Crystal	Symmetry	Case	Method	Remark	Highest-frequency Γ mode without LO–TO splitting [cm-1]	expt.
Cu2In2SnSb	P-4m2	-	MACE-MPA-0 (machine-learned potential)	without LO-TO splitting	119	-
orthorhombic ordered In0.5Al0.5As0.5Sb0.5	Pmm2	-	PBEsol	without LO-TO splitting	323	-
tetragonal FeCoPt3Ni3	P-4m2	-	SevenNet-l3i5 (machine-learned potential)	without LO-TO splitting	275	-
trigonal titanium dioxide (TiO2)	P3221	+1.6% biaxial strain in the (0001) plane, other dimensions held	PET-OMAD-S (machine-learned potential)	without LO-TO splitting	935	unstrained TiO2 (rutile, P42/mnm): highest zone-centre phonon = 826 cm⁻¹ (Raman-active B2g mode)
tetragonal bismuth scandate (BiScO3)	P4mm	at 4 GPa	PBEsol	without LO-TO splitting	642	-
half-Heusler MgCuSb	-	-	AM05	doubtful: the result may have an error that comes from the set-up or the analysis; without LO-TO splitting	227	-
tetragonal RbCdSb	P4/nmm	+2.4% biaxial strain in the (001) plane, other dimensions held	LDA	without LO-TO splitting	144	-
hexagonal Co6AgNi	P-6m2	-	PET-OMat-S (machine-learned potential)	without LO-TO splitting	279	-
monoclinic Hg2ZnSSe2	Cm	-	MACE-MPA-0 (machine-learned potential)	without LO-TO splitting	260	-
carbon (C)	-	freestanding sheet, +1% uniaxial strain in its plane, at right angles to a shortest lattice vector	GFN1-xTB (tight binding)	without LO-TO splitting	1494	-
MoTe2	-	sheet	PBEsol	without LO-TO splitting	296	-
rutile hafnium oxide	-	-	LDA	without LO-TO splitting	818	HfO2 (monoclinic, P21/c): highest zone-centre phonon = 774 cm⁻¹ (highest Raman-active mode, Raman spectroscopy)
cubic CoAl3	Pm-3m	+1.5% uniaxial strain along [111]	r2SCAN	without LO-TO splitting	430	-
cubic CaMgAgN	F-43m	-	PET-OMat-S (machine-learned potential)	without LO-TO splitting	225	-
trigonal InGa2NAs2	P3m1	-	PBE	without LO-TO splitting	492	-
tetragonal tantalum arsenide (TaAs)	I41md	+1.6% biaxial strain in the (001) plane	rev-vdW-DF2	without LO-TO splitting	250	unstrained TaAs (non-centrosymmetric body-centred tetragonal, I41md): highest zone-centre phonon = 260.9 cm⁻¹ (single crystal, 300 K, polarized Raman scattering)